Simulation summary

tetragonal GaCd2LiS4 (I-42m, No. 121) by r²SCAN -> lowest q = 0 optical phonon frequency ν_opt (minus sign if imaginary) 67.52 cm-1, average electronic part of the relative permittivity 4.957, polarization-averaged long-wavelength refractive index 2.226, extraordinary minus ordinary refractive index 0.038
hexagonal Al3MnTiHf2 (P6mm, No. 183), under uniaxial strain of -2% in the [11-20] direction by r²SCAN (remark: doubtful) -> atomic volume 17.1 Å³ per atom
orthorhombic ordered Ge0.3Si0.7 (Imm2, No. 44), under uniaxial strain of -0.5% in the [010] direction by PBEsol (remark: without LO-TO splitting) -> top zone-centre optical mode 493 cm-1 [measured: Ge0.3Si0.7 (alloy, Fd-3m): highest zone-centre phonon = 499 cm⁻¹ (film, Raman)]
α-Bi, under uniaxial strain of +3% in the [1-100] direction by BEEF-vdW -> atomic volume 39.0 Å³ per atom [measured: unstrained Bi (R-3m): volume = 35.39 Å³/atom (diffraction)]